Hf2TiNbN4 [P2/m, No. 10] by r2SCAN => computed band gap 0.0 eV
Pt3Se8 [R-3, No. 148] by sX-LDA => computed band gap 0.0 eV
Na2YAgI2Br4 [P1, No. 1] by r2SCANh (remark: doubtful: it includes the strain energy of another functional's geometry) => mixing energy relative to Na2YAgI6 and Na2YAgBr6 in the R3 structure 1.208 meV per atom
KLaTi2O6 [C2/m, No. 12], uniaxially strained by +1% along [010] by PBEsol+DMFT => maximum long-time d-shell magnetic moment in the paramagnetic phase 0.000 μB, maximum equal-time d-shell moment 1.202 μB
Eu2O2Se [P-3m1], -3% uniaxial strain along [11-20], other dimensions held by PBEsol+SOC => net magnetization 2.4 μB/atom
Mn2FeAl3 [P4/mmm, No. 123] by r2SCAN (remark: doubtful; without LO-TO splitting) => ω_max(Γ) 354 1/cm
Tl2PbICl3 [Cm, No. 8] by AM05 => hole effective mass mh* harmonically averaged over directions 1.093 m₀
Ru2Ge [Fm-3m, No. 225] by LDA => computed band gap 0.0 eV
Ti3Cd [P63/mmc] by HSE03 => mean atomic volume 18 Å³/atom
Ga2AlSb2As [Imm2] by HSE06 => computed band gap 1.3 eV
Ni4TeS3 [Pm, No. 6], uniaxially strained by -0.75% along [100] by r2SCAN+rVV10 => D(E) averaged from about 0.2 eV below to about 0.2 eV above EF 0.691 states/eV per atom, strain-induced change in total energy 0.237 meV per atom, σ_uniaxial (tensile > 0) -0.638 GPa
Ga5P4As [Imm2, No. 44] by PET-OMAD-S (machine-learned potential) => Debye temperature (elastic) 379.9 K
GaAl5NAs5 [P3m1, No. 156] by HSE06 => volumetric mass density 3.974 g/cm³, mean nearest-neighbour distance 2.306 Å, lattice parameter a 3.881 Å, lattice parameter c 19.00 Å, average nearest-neighbor distance at the 4-coordinate N site 2.173 Å
VWRhPt [Pmmm, No. 47] by LDA (remark: without LO-TO splitting) => ω_max(Γ) 251 1/cm
Cr2AlGaS6 [Cm] by r2SCAN+rVV10 => heat of formation -1.1 eV per atom
Co2AgGa2 [P-3m1] by PBEsol+DMFT => maximum long-time d-shell magnetic moment in the paramagnetic phase 0.424 μB, maximum equal-time d-shell moment 1.460 μB, quasiparticle mass enhancement 1.709
TiReS3Se [P3m1, No. 156] by r2SCAN+D3(BJ)+SOC => net magnetization 0.1 μB/atom
CsAlSi [P-6m2, No. 187] by MS2 => computed band gap 0.4 eV
rock-salt MgSe, under biaxial strain of -2% in the (001) plane by PBEsol on HSE06 bands with spin–orbit coupling => isotropic average of the electron mobility at T = 300 K 142.5 cm²/(V s), 300 K electron mobility averaged within the strain plane 141.3 cm²/(V s), mobility of electrons along the normal to the strained plane at T = 300 K 145.1 cm²/(V s), 300 K hole mobility μp, avg. over crystal directions 39.35 cm²/(V s), average hole drift mobility in the plane of strain at 300 K 32.52 cm²/(V s), μh (300 K, perpendicular to the strained plane) 53.01 cm²/(V s)
Ti2Sn2TeS3Se4 [P1, No. 1] by MACE-MPA-0 (machine-learned potential) => heat of formation -0.6 eV per atom
Pd3GeSi2 [P4/mmm, No. 123] by TM (remark: doubtful: it includes the strain energy of another functional's geometry) => heat of formation -0.4 eV per atom
In3AlAs2Sb2 [P3m1, No. 156], uniaxially strained by +2% along [0001] by r2SCAN => lattice parameter a 4.371 Å, lattice parameter c 14.81 Å, volumetric mass density 5.184 g/cm³, mean nearest-neighbour distance 2.661 Å, shortest Sb–neighbor distance in the first coordination shell 2.771 Å, first-shell Sb bond distance (max.) 2.867 Å
Rb6OTe2 [P-3m1, No. 164] by vdW-DF3-opt2 => mean atomic volume 36 Å³/atom
SnGe7Si4 [P1, No. 1], under biaxial strain of +1.6% in the (001) plane by r2SCAN => strain-induced change in total energy 6.502 meV per atom, average in-plane stress (tensile positive) 2.782 GPa
La3RhAl3Sn2 [P-62m, No. 189] by PET-OMat-S (machine-learned potential) => modulus of rigidity (Hill average) 35.49 GPa, Young's modulus E in the Hill approximation 90.40 GPa, elastic tensor component C11 91.38 GPa, elastic tensor component C12 45.35 GPa, elastic tensor component C13 52.75 GPa, elastic tensor component C33 123.1 GPa
B19 VPt by PBEsol => lattice parameter a 4.351 Å, b-axis lattice constant 2.670 Å, lattice parameter c 4.746 Å, volumetric mass density 14.82 g/cm³, mean nearest-neighbour distance 2.650 Å; vs experiment: a = 4.42 Å (on the paper's own axes)
CaLaCoGa [F-43m, No. 216] by PBEsol+SOC (remark: not the ground state) => net magnetization 0.3 μB/atom
Ti4SiGe3 [Cm, No. 8], using the Sn4SiGe3 cell parameters by r2SCAN => net magnetization 0.4 μB/atom
AgNi4Sn [F-43m, No. 216] by rMS-RPBEl => mean atomic volume 13 Å³/atom
CsYHgBr6 [P312, No. 149], at 3 GPa by r2SCAN+D3(BJ) => lowest ω_opt(Γ) (< 0 if imaginary) -34.40 1/cm, mean high-frequency relative permittivity 3.583, isotropically averaged refractive index n(λ → ∞) 1.893, optical birefringence (extraordinary minus ordinary) -0.077
Fe3Ga [Immm, No. 71], uniaxially strained by +1% along [010] by PBEsol+DMFT => maximum long-time d-shell magnetic moment in the paramagnetic phase 1.814 μB, maximum equal-time d-shell moment 2.353 μB
InAlSTe [Pm, No. 6], under biaxial strain of -0.5% in the (001) plane by HSE06 => computed band gap 1.2 eV